| crystal | space group | case | theory | remark | cell volume per atom [Å^3/atom] | expt. |
|---|---|---|---|---|---|---|
| yttrium iron zinc carbide Y₂FeZnC | P4/mmm, tetragonal | - | AM05 | - | 17.3 | - |
| PdPtNi₂GeSi | P4mm, tetragonal | ε_[110] = -1.6%, uniaxial | MACE-MPA-0 (machine-learned potential) | - | 13.3 | - |
| cubic Cs₂AgTlCl₆ | - | - | GAM | - | 32.1 | - |
| cesium rubidium bismuth fluoride CsRb₂BiF₆ | R3, rhombohedral | - | r²SCAN | - | 22.9 | - |
| In2Ga2P3As | P-4m2 | - | r²SCAN | - | 23.5 | - |
| ScNiCu intermetallic | Cmcm, orthorhombic | - | PET-OMat-S (machine-learned potential) | - | 14.8 | - |
| 1T-VTe₂ | - | (0001) biaxial strain, ε = -4.5% | rVV10 | - | 25.8 | unstrained VTe2 (C2/m): volume = 24.47 Å³/atom (diffraction) |
| magnesium yttrium arsenide Mg₂YAs₂ | P3̄m1, trigonal | - | AM05 | - | 21.9 | - |
| HfTaNbIr intermetallic | F4̄3m, cubic | - | r²SCAN | - | 17.3 | - |
| silver tin gallium fluoride AgSnGaF₆ | P312, trigonal | (112̄0) biaxial strain, ε = -3% | PBEsol | - | 14.9 | - |
| orthorhombic NiGe | Pnma | -2% uniaxial strain along [001] | PBEsol | - | 13.0 | unstrained NiGe (Pnma): volume = 13.40 Å³/atom (diffraction) |
| D0a TiCu₃ | - | - | r²SCAN | - | 12.6 | - |
| ScHfMo4 | F-43m | - | r²SCAN | - | 18.0 | - |
| MgAg₂Zn intermetallic | P4/mmm, tetragonal | - | r²SCAN | - | 16.6 | MgAg2Zn (Fm-3m): volume = 16.78 Å³/atom (diffraction) |
| CGe₂Si₅ | I4̄2m, tetragonal | - | PET-MAD-S 1.6 (machine-learned potential) | - | 17.6 | - |
| NaAlSe2 | C2 | -2.4% uniaxial strain along [010] | PBEsol | - | 36.1 | unstrained NaAlSe2 (C2/c): volume = 24.88 Å³/atom (diffraction) |
| Hg3ZnSTe3 | R3m | +2.4% biaxial strain in the (11-20) plane | HSE06 | - | 32.0 | - |
| CdZn₃Se₂Te₂ | R3m, rhombohedral | - | PBEsol | - | 26.5 | - |
| K2GaScO4 | P2/m | - | HISS+SOC | - | 12.7 | - |
| In₂AlGaS₂Se₂ | Pm, monoclinic | - | PET-MAD-S 1.6+D3(BJ) (machine-learned potential) | - | 25.3 | - |
| indium gallium nitride In₃GaN₄ | P3m1, trigonal | - | GFN1-xTB (tight binding) | - | 16.1 | - |
| titanium nickel arsenide TiNiAs | P6₃/mmc, hexagonal | - | r²SCAN | doubtful: it relaxed to a cell whose proportions differ from the given one's by over 8% | 14.3 | - |
| Ir₃Cu intermetallic | Pmmm, orthorhombic | - | rMS-RPBEl | - | 13.4 | - |
| Au₃AgZn₂ intermetallic | P4/mmm, tetragonal | - | r²SCAN+rVV10 | - | 15.9 | - |
| iron gallium silicide Fe₃GaSi₂ | P6/mmm, hexagonal | (0001) biaxial strain, ε = +0.8% | HSE06 | - | 14.3 | - |
| Sn₃Ge₆Si | R3m, rhombohedral | - | HISS | - | 25.5 | - |
| Rb2CaBrClI2 | Immm | - | HSE06 | - | 41.2 | - |
| zinc gallium selenide ZnGa₂Se₂ | R3̄m, rhombohedral | - | r²SCAN | - | 27.2 | - |
| ZrRhPdAu intermetallic | Pmmm, orthorhombic | - | r²SCAN+SOC | - | 16.2 | - |
| potassium calcium magnesium telluride K₂CaMg₂Te₄ | C2/m, monoclinic | - | r²SCAN | - | 34.9 | - |
| Sc2ZnSnO6 | R3 | - | MACE-MPA-0+D3(BJ) (machine-learned potential) | - | 11.8 | - |
| TiPtNiAl intermetallic | F4̄3m, cubic | - | PET-OMat-S (machine-learned potential) | - | 14.2 | - |